optB88-vdW run on InSc₅N₆ (space group C2/m), (100) surface, 14.3 Å slab finished: electron affinity = 3.6 eV
r²SCAN+rVV10 run on ScGaO₃ (space group Cm) finished: volume per atom = 12 Å³ per atom
HSE06@PBE run on CsI3 (space group Pnma), (001) surface, 15.1 Å film finished: computed minimum direct band gap = 2.790 eV; vs experiment: bulk CsI3 (Pnma): band gap = 1.79 eV (single crystal)
PBE run on Cs₂GeF₆ (space group Fm-3m), (110) surface, 6.5 Å slab finished: electron affinity = 2.0 eV
PBE run on W₂NbTaS₇O (space group Cm) finished: E_f = -0.9 eV atom⁻¹
WC run on Mg₃SSeTe (space group P3m1), neutral magnesium vacancy (next to 1 Se and 3 Te), 54-atom supercell (remark: doubtful) finished: net spin magnetisation per cell = 0.500 μ_B, maximum atom-resolved spin moment = 0.121 μ_B
revPBE run on Al₄NbTi (space group Amm2), (010) surface, 3.9 Å slab finished: computed electronic band gap = 0.0 eV
MACE-MPA-0+D3(BJ) (machine-learned potential) run on α-PbO2-type SnO₂ (space group Pbcn) finished: E_f = -1.9 eV atom⁻¹; vs experiment: SnO2 (tetragonal, P42/mnm): formation enthalpy = -577.6 kJ/mol, or -1.995 eV/atom (298.15 K)